Calculated properties

With PBE+D3(BJ), we obtain for wurtzite indium phosphide [P6₃mc] a bulk modulus B of 65 GPa. Experiment gives InP (F-43m) a bulk modulus of 71 GPa (from measured elastic constants).